{"compound": "calcium iron silicide CaFe2Si2", "space_group": "I4/mmm", "system": "under uniaxial strain of +1% in the [100] direction", "method": "HSE06 hybrid DFT", "calculated band gap [eV]": 0.00}
{"compound": "Ag2Ga2SSe3", "space_group": "C2", "method": "TM", "calculated band gap [eV]": 1.08}
{"compound": "FeB-type titanium monoboride", "method": "PET-OMAD-S (machine-learned potential)", "shear modulus (Hill average) [GPa]": 163.3, "Young's modulus (Hill average) [GPa]": 379.1, "Poisson's ratio (Hill average)": 0.161, "longitudinal speed of sound in a polycrystal [km/s]": 9.288, "transverse speed of sound in a polycrystal [km/s]": 5.905, "elastic Debye temperature [K]": 885.5, "observed": "Young's modulus 467 GPa, Debye temperature 662 K (calorimetric, traces of TiB2, low-temperature specific heat)"}
{"compound": "Hf2ZrS2Se4", "space_group": "C2/m", "system": "-3% biaxial strain parallel to (001), zero out-of-plane strain", "method": "PET-OMat-S+D3(BJ) (machine-learned potential)", "energy relative to the unstrained cell [meV/atom]": 13.82, "mean in-plane stress, positive in tension [GPa]": -3.386}
{"compound": "CdZn3SeS3", "space_group": "Amm2", "method": "HSE06 hybrid DFT", "volume [Å³ per atom]": 22.1}
{"compound": "Mg6SO3Se2", "space_group": "P1", "system": "+2% equibiaxial strain in (100)", "method": "r2SCAN meta-GGA", "volume [Å³ per atom]": 17.8}
{"compound": "TiIrRhGa", "space_group": "I-4m2", "method": "DFT (PBEsol)", "elastic Debye temperature [K]": 406.1}
{"compound": "scandium aluminum nitride ScAl4N5", "space_group": "I4/m", "method": "r2SCAN meta-GGA", "hole mass (harmonic mean over directions) [m_e]": 0.510}
{"compound": "CuPt-ordered Ga2AsSb", "method": "OFR2", "calculated band gap [eV]": 0.00, "observed": "GaAs0.5Sb0.5 (alloy, F-43m): band gap 0.81 eV"}
{"compound": "lithium cadmium tin telluride Li2CdSnTe4", "space_group": "I-42m", "method": "HSE06 hybrid DFT", "volume [Å³ per atom]": 32.9}
{"compound": "potassium dichloroargentate(I)", "space_group": "R-3m", "method": "r2SCAN meta-GGA", "lowest optical phonon at the zone centre (negative if imaginary) [cm⁻¹]": 62.97}
{"compound": "MgZnO2", "space_group": "R3m", "system": "at 6 GPa", "method": "ωB97X", "calculated band gap [eV]": 8.55, "observed": "Mg0.5Zn0.5O (alloy): band gap 4.5 eV (film)"}
{"compound": "VIrGe", "space_group": "F-43m", "method": "CAM-B3LYP", "calculated band gap [eV]": 3.89}
{"compound": "LaYTl2Te3S", "space_group": "Pm", "method": "DFT-LDA", "remark": "doubtful: it includes the strain energy of another functional's geometry", "formation energy [eV per atom]": -1.12}
{"compound": "tin silicide SnSi5", "space_group": "I-4m2", "system": "under uniaxial strain of +2.4% in the [110] direction", "method": "DFT (PBEsol)", "energy relative to the unstrained cell [meV/atom]": 4.027, "uniaxial stress, positive in tension [GPa]": 2.478}
{"compound": "gallium aluminum nitride GaAl2N3", "space_group": "Immm", "system": "+1.5% biaxial strain parallel to (010), zero out-of-plane strain", "method": "evGW0@r²SCAN", "calculated band gap [eV]": 4.27, "observed": "GaAl2N3 (alloy, P63mc): band gap 4.87 eV (film, optical transmittance and reflectance)"}
{"compound": "Ca6S5Se", "space_group": "C2/m", "method": "BEEF-vdW", "hole mass (harmonic mean over directions) [m_e]": 0.530}
{"compound": "Ni3In2Bi intermetallic", "space_group": "P6/mmm", "method": "r2SCAN meta-GGA", "volume [Å³ per atom]": 17.6}
{"compound": "AlB2P3", "space_group": "P3m1", "system": "at 7.5 GPa", "method": "HSE06 hybrid DFT", "density of states within about 0.4 eV of the Fermi level [states/eV per atom]": 0.077}
{"compound": "silver copper gold arsenide Ag4CuAu3As4", "space_group": "I-42m", "method": "MACE-MPA-0 (machine-learned potential)", "remark": "without LO-TO splitting", "highest zone-center phonon [cm⁻¹]": 160}
{"compound": "Ag2Sn3 intermetallic", "space_group": "P-3m1", "system": "at the lattice parameters of Ag2In3", "method": "DFT (PBEsol)", "density of states within about 0.2 eV of the Fermi level [states/eV per atom]": 0.420}
{"compound": "Pd3Ni3GeSi2", "space_group": "P-6", "method": "DFT (PBEsol)", "elastic constant C33 [GPa]": 233.7, "elastic constant C44 [GPa]": 105.7, "Poisson's ratio (Hill average)": 0.354, "longitudinal speed of sound in a polycrystal [km/s]": 5.615, "transverse speed of sound in a polycrystal [km/s]": 2.670, "elastic Debye temperature [K]": 384.4}
{"compound": "GaGeTe", "space_group": "C2/m", "system": "+1.5% uniaxial strain along [100]", "method": "r²SCAN+rVV10", "volume [Å³ per atom]": 27.9}
{"compound": "barium zirconium platinum oxide Ba2ZrPtO6", "space_group": "Fm-3m", "method": "r²SCAN-L", "remark": "doubtful", "hole mass (harmonic mean over directions) [m_e]": 2.033}